First-principles data

hexagonal Sn2NiPdLa2 (space group P-6m2) was studied in DFT-PBEsol, where its min. optical phonon freq. at Γ (imag. as negative) equals 28.09 cm^-1.
Within MACE-MPA-0 (machine-learned potential), tetragonal NiIrCo2 (space group P4/mmm) is found to have an average volume per atom of 12 Å3/atom.
Na2CaMnP2O8 (space group P-3m1) was studied in SevenNet-l3i5 (machine-learned potential), where its min. optical phonon freq. at Γ (imag. as negative) equals -85.91 cm^-1.
In experiments on Sr3Fe2O5 (Immm), the ordered moment is 2.76 μB (for Fe, at 1.4 K, by neutron diffraction, on a powder). Within DFT-HSE06, Sr3Fe2O5 (space group Cmmm) is found to have a largest on-site spin moment of 3.647 μB.
FePt6Ni (space group P4/mmm) (+2% biaxial strain in the (001) plane, other dimensions held) was studied in DFT-PBEsol, where its average nearest-neighbour interatomic distance equals 2.736 angstrom, its shortest Fe–neighbor distance in the first coordination shell equals 2.734 angstrom and its maximum first-shell bond length around iron equals 2.770 angstrom.
wurtzite AlN (space group P63mc) (+1.5% shear strain between [1-100] and [11-20]) was studied in MS2, where its mh* (harmonic average over directions) equals 0.683 m_e.
orthorhombic GaRhTa (space group Pnma) was studied in DFT-PBEsol, where its Debye temperature from elastic constants equals 288.9 K.
triclinic C8H7BrO2 (space group P-1) ((001)-plane biaxial strain: +2%) was studied in TPSSh, where its calculated minimum direct band gap equals 3.266 eV.
Within DFT (LDA), cubic Co5Zr (space group F-43m) is found to have a magnetization M of 1.0 μB per atom.
Within MACE-MPA-0+D3(BJ) (machine-learned potential), K4NiPdS4 (space group C2/m) (-3.6% biaxial strain in the (001) plane) is found to have a strain-induced change in total energy of 10.88 meV atom⁻¹ and a mean in-plane stress (negative in compression) of -2.182 GPa.
tetragonal Al4InRhSc (space group P4/mmm) was studied in PBEsol+DMFT, where its calculated band gap Eg equals 0.0 eV.
Within MS-B86bl, Pt5Ni3 (space group Cmmm) (spins alternating (100) planes) is found to have a magnetization M of 0.0 μB per atom.
Within PET-OMAD-S (machine-learned potential), rhombohedral ZrVCN (space group R3m) is found to have an enthalpy of formation of -1.1 eV/atom.
monoclinic molybdenum tetrabromide (MoBr4) (space group C2/m) (uniaxial strain ε = -0.8% along [001]) was studied in rVV10, where its magnetization M equals 0.2 μB per atom.
Li2CaAg2Sb2 (space group R-3m) was studied in DFT-HSE06 (remark: doubtful: it includes the strain energy of another functional's geometry), where its enthalpy of formation equals -0.6 eV/atom.
TiTaFeCo (space group F-43m) was studied in EAM (force field) (remark: without LO-TO splitting), where its maximum zone-center phonon frequency (no LO-TO splitting) equals 273 cm^-1.